Task: estimate the r2SCAN-L result for Ir3Si2Al (P4/mmm).
Answer: density of electronic states g(E) within roughly 0.2 eV on either side of the Fermi level 0.263 states/eV per atom

Q: What does DFT (PBEsol) give for In7N2P4As (R3m) (-2.25% strain along the [11-20] axis, no transverse cell relaxation)?
A: The minimum optical phonon frequency ω_min at the Γ point (imaginary modes negative) is 26.28 1/cm.

Task: estimate the r2SCAN meta-GGA result for IrPdGe4 (P4/mmm).
Answer: density of electronic states g(E) within roughly 0.2 eV on either side of the Fermi level 0.285 states/eV per atom

Task: estimate the DFT (PBEsol) result for MgRhPdGa (F-43m).
Answer: volume 14.2 Å^3/atom

Q: What does r2SCAN meta-GGA give for AgZr3 (I4/mmm)?
A: The volume is 21.3 Å^3/atom.
In the lab, AgZr3 (P4/mmm) shows a volume of 20.78 Å³/atom (diffraction).

Task: estimate the MACE-MPA-0 (machine-learned potential) result for LaMgZn2 (Amm2) (remark: doubtful: it relaxed to a cell whose proportions differ from the given one's by over 8%).
Answer: Hill-averaged shear modulus GH 17.53 GPa, modulus of elasticity (Hill average) 46.01 GPa, VRH Poisson's ratio 0.312, isotropic aggregate VP 3.497 km/s, transverse sound velocity vt of the polycrystalline aggregate 1.826 km/s and ΘD (elastic) 213.2 K

Task: estimate the HSE06 hybrid DFT result for Mg2Hg2Se3Te (R3m) (+2% biaxial strain in the (11-20) plane, other dimensions held).
Answer: calculated bandgap energy 0.70 eV

Task: estimate the HSE06 hybrid DFT result for HfTi3C4 (Cmmm) (constrained to the NbTi3C4 lattice).
Answer: density of electronic states g(E) within roughly 0.2 eV on either side of the Fermi level 0.096 states/eV per atom

Q: What does r2SCAN meta-GGA give for Y2HfN3 (P-3m1)?
A: The lattice parameter along the a axis is 3.345 angstrom, the unit-cell parameter c is 8.307 angstrom, the ρ is 8.215 g cm⁻³ and the average distance from each atom to its closest neighbor is 2.337 angstrom.

Q: What does PET-MAD-S 1.6 (machine-learned potential) give for BaInBi (P3m1)?
A: The E_form is -0.76 eV per atom.

Q: What does r2SCAN meta-GGA give for zinc silicon nitride (R-3m) (+1% axial strain in the [11-20] direction)?
A: The energy difference ΔE with respect to the unstrained lattice is 1.238 meV atom⁻¹ and the uniaxial stress (+ tensile, − compressive) is 4.713 GPa.

Q: What does DFT (PBEsol) give for KNa3TiS4 (P-43m)?
A: The B0 is 16 GPa.

Q: What does DFT (PBEsol) give for IrSnS (P2_1/c)?
A: The electron effective mass m* is 1.66 m_e.

Task: estimate the HSE06+D3(BJ) result for Bi3AlSe6 (R3m).
Answer: minimum optical phonon frequency ω_min at the Γ point (imaginary modes negative) 21.41 1/cm

Task: estimate the DFT-LDA result for potassium yttrium tetrafluoride (P4/mmm) (remark: without LO-TO splitting).
Answer: top zone-centre optical mode 428 1/cm

Q: What does DFT (PBEsol) give for ZrVNiSi3 (Amm2)?
A: The E_form is -0.55 eV per atom.